Calculations on the (11-20) surface of ordered AlP0.5As0.5 (R3m, rhombohedral) (film 7.9 angstroms in thickness) with HSEsol yield an ionization energy of 6.04 eV.

With DFT (PBE), we obtain for the (11-20) surface of MgZnO2 (R3m) (4.8 Å film) an ionization energy of 5.46 eV.

Calculations on a thin (001)-oriented layer of indium(I) iodide (thickness ≈ 12 Å) with HSEsol yield an ionization energy of 5.51 eV.

Calculations on the (100) surface of ordered Si0.5Sn0.5 (Pmma, orthorhombic) (d_slab = 16.6 Å, hydrogen termination) with DFT (PBE) yield an ionization energy of 4.39 eV.

Calculations on a two-dimensional structure of MoSSe (P3m1, trigonal) (thickness of 3 layers) with HSE06@PBE (remark: doubtful) yield an ionization energy of 4.82 eV.

Calculations on a thin (110)-oriented layer of SnTiS4 (about 8 Å thick, orientation given in the ordered crystal's axes, with selenium in place of the outermost sulfur) with DFT (PBEsol) yield an ionization energy of 6.07 eV.

Calculations on the (11-20) surface of CuPt-ordered Ga0.5Al0.5As (R3m, rhombohedral) (film 6.1 angstroms in thickness) with DFT (PBE) yield an ionization energy of 5.20 eV.

With HSE06+D3(BJ)-ATM, we obtain for a two-dimensional structure of tin monoxide (Pmn21, orthorhombic) (number of layers: 1) an ionization energy of 5.98 eV. Experimentally, SnO (P4/nmm) has an ionisation energy of 4.65 eV (film, p-type, measured in air, photoelectron spectroscopy in air).

With r2SCAN meta-GGA, we obtain for the (0001) surface of A-type Y2O3 (P-3m1) (11.6 Å film) an ionization energy of 6.60 eV.

With PW91, we obtain for a neutral Se vacancy in a sheet of GaSe (under +2% of biaxial strain in its plane, 36-atom cell) an ionization energy of 5.46 eV.

Calculations on the (11-20) surface of delafossite CuLaO2 (R-3m, rhombohedral) (film 7.6 angstroms in thickness) with LAK yield an ionization energy of 3.81 eV.

Calculations on the (100) surface of rutile titanium dioxide (film 9.2 angstroms in thickness) with revPBE yield an ionization energy of 7.53 eV. Experimentally, TiO2 (P42/mnm) has an ionisation energy of 7.36 eV (single crystal, (001) face, photoelectron spectroscopy).

With DFT (PBE), we obtain for a two-dimensional structure of germanium selenide an ionization energy of 4.53 eV.

With r2SCAN meta-GGA, we obtain for the (0001) surface of beta-silicon nitride (film 4.4 angstroms in thickness) an ionization energy of 6.03 eV.

With HSE06@PBE, we obtain for a neutral bismuth antisite on the antimony site (BiSb) in a sheet of BiSnSbS4 (28-atom host supercell) (remark: doubtful) an ionization energy of 6.13 eV.

With DFT (PBE), we obtain for a sheet of Sb2S3 (under -0.5% of biaxial strain in its plane) an ionization energy of 5.77 eV.

With HSE06@PBE, we obtain for the (11-20) surface of calcium nitride bromide (R-3m, rhombohedral) (film 5.5 angstroms in thickness) an ionization energy of 3.54 eV.

With HSE06 hybrid DFT, we obtain for a sheet of Bi2Sb2Te5Se (remark: doubtful) an ionization energy of 5.48 eV.

With HSE06@PBE, we obtain for the (100) surface of anatase-type zirconia (I41/amd, tetragonal) (film 8.1 angstroms in thickness) an ionization energy of 7.97 eV.

Calculations on a sheet of Mo4Se7S (R3m) (2 layers) with DFT-LDA (remark: doubtful) yield an ionization energy of 5.37 eV.

With HSE06@PBE, we obtain for the (010) surface of ordered Sn0.2Ge0.8Se0.4Te0.6 (Cm, monoclinic) (film 6.2 angstroms in thickness) an ionization energy of 4.89 eV.

With PBE+D3, we obtain for the (100) surface of Bi2Ca2Sr2O (Imm2, orthorhombic) (film 4.8 angstroms in thickness) an ionization energy of 1.97 eV.

Calculations on the (010) surface of ordered Ge0.5Si0.5O2 (Pc, monoclinic) (film 10.2 angstroms in thickness) with DFT (PBEsol) yield an ionization energy of 7.98 eV.

Calculations on the (010) surface of Al3AsSb2 (Imm2, orthorhombic) (film 12.7 angstroms in thickness) with DFT (PBEsol) yield an ionization energy of 4.92 eV.